Simulation summary

- CCdSc2 in P6_3/mmc, hexagonal: r²SCAN maximum atomic magnetic moment μ_max 0.10 μ_B, magnetisation μ_0M 0.11 T, absolute value of the spin polarization at E_F 14 %, E(lowest non-FM order) − E(FM) 12 meV per magnetic atom
- GaNb4Se4Te4 in F-43m, cubic: GGA-PBE maximum atomic magnetic moment μ_max 0.14 μ_B, magnetisation μ_0M 0.03 T, absolute value of the spin polarization at E_F 70 %, E(lowest non-FM order) − E(FM) 1 meV per magnetic atom
- MnO3Tl2 in Imma, orthorhombic: r²SCAN+U maximum atomic magnetic moment μ_max 2.59 μ_B, magnetisation μ_0M 0.00 T, E(lowest non-FM order) − E(FM) -70 meV per magnetic atom
- Rb2CrCl4 (rubidium tetrachlorochromate(II)) in Cmce, orthorhombic: r²SCAN+U (remark: the magnetic order is undecided) maximum atomic magnetic moment μ_max 3.47 μ_B, magnetisation μ_0M 0.22 T, E(lowest non-FM order) − E(FM) 0.0 meV per magnetic atom [observed: Rb2CrCl4 (K2NiF4 type, I4/mmm): ordered moment = 3.8 μB (for Cr, 4.3 K, neutron scattering); Rb2CrCl4 (phase not stated): saturation magnetisation = 0.227 T]
- FeCo3AlSi in Immm: r²SCAN maximum atomic magnetic moment μ_max 2.99 μ_B, magnetisation μ_0M 1.06 T, absolute value of the spin polarization at E_F 100 %, E(lowest non-FM order) − E(FM) 124 meV per magnetic atom
- Li2Fe3Te2O12 in P1: r²SCAN+U (remark: the magnetic order is undecided) maximum atomic magnetic moment μ_max 3.98 μ_B, magnetisation μ_0M 0.23 T
- CrCuO5P in C2/c, monoclinic: r²SCAN maximum atomic magnetic moment μ_max 2.40 μ_B, magnetisation μ_0M 0.28 T, E(lowest non-FM order) − E(FM) -42.3 meV per magnetic atom
- GdHfN2 in R-3m, rhombohedral: GGA-PBE maximum atomic magnetic moment μ_max 6.80 μ_B, magnetisation μ_0M 0.00 T, absolute value of the spin polarization at E_F 0.0 %, E(lowest non-FM order) − E(FM) -4 meV per magnetic atom
- CoTh in R-3m, rhombohedral: r²SCAN maximum atomic magnetic moment μ_max 0.54 μ_B, magnetisation μ_0M 0.00 T, absolute value of the spin polarization at E_F 0.0 %, E(lowest non-FM order) − E(FM) -5.6 meV per magnetic atom
- CoK2O6Se2 in R-3m, rhombohedral: r²SCAN+U maximum atomic magnetic moment μ_max 2.65 μ_B, magnetisation μ_0M 0.00 T, E(lowest non-FM order) − E(FM) -5 meV per magnetic atom
- Fe4H3O8 in P1, triclinic: r²SCAN+rVV10 maximum atomic magnetic moment μ_max 3.80 μ_B, magnetisation μ_0M 0.00 T, E(lowest non-FM order) − E(FM) -159 meV per magnetic atom
- CrF4Sr in I4/mcm, tetragonal: r²SCAN+rVV10 (remark: the magnetic order is undecided) maximum atomic magnetic moment μ_max 3.03 μ_B, magnetisation μ_0M 0.54 T, E(lowest non-FM order) − E(FM) 0.0 meV per magnetic atom
- Fe2O3 (ferric oxide) in Imma, orthorhombic: HSE maximum atomic magnetic moment μ_max 4.01 μ_B, magnetisation μ_0M 0.53 T, E(lowest non-FM order) − E(FM) -269 meV per magnetic atom [observed: Fe2O3 (R-3c): ordered moment = 4.22 μB (for Fe); Fe2O3 (spinel, Fd-3m): saturation magnetisation = 0.524 T (cation-deficient spinel, varies with heat treatment and atmosphere)]
- CdUF6 in P21/m: r²SCAN maximum atomic magnetic moment μ_max 1.66 μ_B, magnetisation μ_0M 0.00 T, E(lowest non-FM order) − E(FM) -1 meV per magnetic atom
- Gd2Ge2O12SiW in C2, monoclinic: PBE+U (remark: the magnetic order is undecided) maximum atomic magnetic moment μ_max 6.80 μ_B, magnetisation μ_0M 0.75 T, E(lowest non-FM order) − E(FM) 0.0 meV per magnetic atom
- Bi2Mn3Sb in P6_3/mmc, hexagonal: r²SCAN maximum atomic magnetic moment μ_max 4.09 μ_B, magnetisation μ_0M 0.97 T, absolute value of the spin polarization at E_F 18 %, E(lowest non-FM order) − E(FM) 24 meV per magnetic atom